- monoclinic LiN<sub>3</sub> (space group C2/m, monoclinic): DFT-PBE theoretical smallest direct band-gap energy E<sub>g</sub>,dir 4.15 eV
- rutile MgF2 (space group P42/mnm), on the r2SCAN structure: an optimally tuned hybrid theoretical smallest direct band-gap energy E<sub>g</sub>,dir 13.31 eV; vs expt.: band gap 12.4 eV (reflectance)
- CaSnSiO5 (space group C2/c): BEEF-vdW theoretical smallest direct band-gap energy E<sub>g</sub>,dir 3.35 eV
- monazite EuO<sub>4</sub>P: r²SCAN0 theoretical smallest direct band-gap energy E<sub>g</sub>,dir 4.46 eV